First-principles data

r²SCAN run on CmSi3N5 (#19) finished: M_tot = 0.00 μB per formula unit
r²SCAN run on Fe2Ni5Ga (Fmmm) finished: perceptual lightness L* = 83, a* (CIELAB colour) = -1, CIE 1976 b* coordinate = 2, CIE 1976 a,b chroma = 3
r²SCAN run on Rb2K3WO6 (#12) finished: DOS at EF with SOC = 0.76 per eV per atom, SOC-corrected cohesive energy = 4.23 eV atom⁻¹
r²SCAN run on CaMgNi (#62) finished: average Bader charge of Ca = 1.26 e, average Bader charge of Mg = 1.22 e, average Bader charge of Ni = -2.48 e
r²SCAN run on Ca2CoAuN (#123) finished: density of electronic states at εF = 0.39 per eV per atom
r²SCAN run on CrFe2Pt (#139) finished: ΔHf = -0.20 eV atom⁻¹
r²SCAN run on post-perovskite CaRuO3 finished: modulus of the ruthenium nuclear quadrupole coupling e²Qq/h = 144 MHz, highest NQR transition frequency for Ru = 43.1 MHz
r2SCAN+rVV10 run on C20H23N3O7 (#1) finished: C 2p electron count per atom (filled states) = 2.6, VBM-referenced center of mass of the occupied C 2p partial DOS = -5.27 eV, H 1s electron count per atom (filled states) = 0.6, VBM-referenced center of mass of the occupied H 1s partial DOS = -6.32 eV, O 2p electron count per atom (filled states) = 4.6, VBM-referenced center of mass of the occupied O 2p partial DOS = -4.26 eV
r2SCAN+rVV10 run on SrMg2As2 (#164) finished: energy spacing of the two uppermost valence bands = 0.00 eV
r²SCAN run on YCu2Sb2 (#63) finished: DOS at EF with SOC = 0.22 per eV per atom
r2SCAN+rVV10 run on Rb4PoS (#166) finished: energy spacing of the two uppermost valence bands = 0.00 eV
HSE run on C14H15Br2NO (P-1) finished: computed band gap Eg = 4.77 eV
r2SCAN+U run on ScTaVO6 (#102) finished: V–O nearest-neighbor distance = 1.91 Å, Ta–O nearest-neighbor distance = 1.97 Å, Sc–O nearest-neighbor distance = 2.06 Å
r²SCAN run on GdTb(PO4)2 (#119) (remark: 4f levels left out) finished: energy above hull (E_hull) = 1 meV atom⁻¹, ρ = 5.72 g/cm³, net magnetisation (Tb-4f moments not included) = 7 μB per formula unit
r²SCAN run on Sc2SbP (R-3m) finished: reflectance dip wavelength = 660 nm, dip reflectance = 37 %
r2SCAN+rVV10 run on 2H-WS2 (#194) finished: stiffness matrix element C11 = 253 GPa, stiffness matrix element C12 = 61.1 GPa, stiffness matrix element C13 = 13.7 GPa, stiffness matrix element C33 = 38.8 GPa, stiffness matrix element C44 = 8.5 GPa
r2SCAN+U run on TiVO4 (#20) finished: mh* along c = 0.78 m0, hole eff. mass (a direction) = 1.4 m0, m*h,b = 4.1 m0
r²SCAN run on Zr5Ga3O (#193) finished: average Bader volume of Zr = 15.7 Å3, average Bader volume of Ga = 23.5 Å3, average Bader volume of O = 11.3 Å3
r2SCAN+U+rVV10 shifted to the HSE06 gap run on CsZnMnCl5 (#15) finished: n(589 nm) at 3° from the a axis = 1.74, index of refraction for b-polarized light (589 nm) = 1.75, refractive index at 589 nm nearly normal to the ab plane = 1.76
r²SCAN run on CrIr4CuGa2 (P4/mmm) finished: bulk modulus K = 255 GPa
r²SCAN run on Na4TiS4 (P-421c) finished: electron DOS effective mass = 2.8 m0, CB effective density of states at 300 K = 1.2e+20 cm^-3, E_CB2 − E_CB1 = 0.06 eV, hole effective mass = 2.1 m0, hole density-of-states effective mass = 3.9 m0, valence-band effective DOS at 300 K = 1.9e+20 cm^-3
r²SCAN run on ordered Sr0.5Ca0.5Zn (#38) finished: bare plasma frequency ωpl = 4.57 eV, square root of the mean-square Fermi velocity = 5.48 ×10⁵ m/s, λ × ρ0 = 14.0 ×10⁻¹⁶ Ω m², min. plasma freq. = 3.06 eV, maximum plasma frequency = 5.65 eV, ρλ product along the best axis = 9.69 ×10⁻¹⁶ Ω m²
r2SCAN+SOC run on C9H16O5Si2 (#15) finished: spin-splitting energy ΔE (VB) = 0.00 meV, valence-band linear Rashba/Dresselhaus spin-splitting coefficient = 0.00 eV Å, spin-orbit-induced spin splitting in the conduction band = 0.00 meV, CB spin-splitting coefficient α = 0.00 eV Å
r2SCAN+rVV10 run on SrPbSn2Cl8 (#2), tin-119 Mössbauer spectra finished: δ(Sn) relative to CaSnO3 or SnO2 = 4.02 mm/s, Sn quadrupole splitting = 0.73 mm/s, main component Vzz of the EFG tensor at Sn = -8.58 ×10²¹ V/m², asymmetry parameter of the electric field gradient at Sn = 0.34
r²SCAN run on Y2Mg3Cu (#166) finished: imaginary part of the interband dielectric function at 0.5 eV = 117, imaginary part of the interband dielectric function at 0.75 eV = 68, imaginary part of the interband dielectric function at 1 eV = 45, imaginary part of the interband dielectric function at 1.25 eV = 26, imaginary part of the interband dielectric function at 1.5 eV = 15, imaginary part of the interband dielectric function at 2 eV = 8.8
HSE run on antiferrodistortive SrTiO3 finished: computed minimum direct band gap = 3.39 eV, bandgap calculated with spin–orbit coupling (SOC) = 3.37 eV; vs experiment: band gap 3.26 eV (perovskite, single crystal, 3 K, optical absorption)
r²SCAN run on ordered Zr0.5Ti0.5V2 (#119) finished: average imaginary part of the interband relative permittivity (800–2500 nm) = 51
r²SCAN run on TbV4Fe8 (#139) finished: average Bader charge of Tb = 1.48 e, average Bader charge of V = 0.66 e, average Bader charge of Fe = -0.52 e
r²SCAN run on phase Egg (AlSiO3(OH)) finished: main component Vzz of the EFG tensor at Al = 0.95 ×10²¹ V/m², asymmetry parameter of the electric field gradient at Al = 0.28, modulus of the aluminum nuclear quadrupole coupling e²Qq/h = 3.38 MHz, highest NQR transition frequency for Al = 0.999 MHz, main component Vzz of the EFG tensor at H = 2.50 ×10²¹ V/m², asymmetry parameter of the electric field gradient at H = 0.07
r2SCAN+U run on AcCoRhO6 (P312) finished: ΔHf = -1.72 eV atom⁻¹
r2SCAN+rVV10 run on AgHgBr2Cl (#11) finished: energy above hull (E_hull) = 56 meV atom⁻¹, cohesive energy Ec = 2.18 eV atom⁻¹, ρ = 6.06 g/cm³, spin-orbit-corrected formation energy per atom = -0.532 eV atom⁻¹
r²SCAN run on Ba2MgAu3As4 (#115) finished: small-sphere absorption in water over the 400–700 nm range = 14 μm²/μm³, small-sphere absorption in water over the 700–1350 nm range = 8.9 μm²/μm³